Simulation summary

CdZn5Se6 in P3m1 was studied in PET-OMat-S+D3(BJ) (machine-learned potential), where its average κL at 300 K equals 5.233 W/(m K), its lattice thermal conductivity κ⊥ (normal to c) at 300 K equals 5.915 W/(m K), its c-axis lattice thermal conductivity at 300 K equals 3.870 W/(m K) and its average lattice thermal conductivity of the isotopically pure crystal at 300 K equals 5.389 W/(m K). When CdZn5Se6 (alloy, F-43m) is measured, the thermal conductivity is 3.946 W/(m K) (295 K, photopyroelectric diffusivity and effusivity). Within MS-PBEl, CaSnWO6 in P312 is found to have an electron effective mass m* of 0.75 mₑ.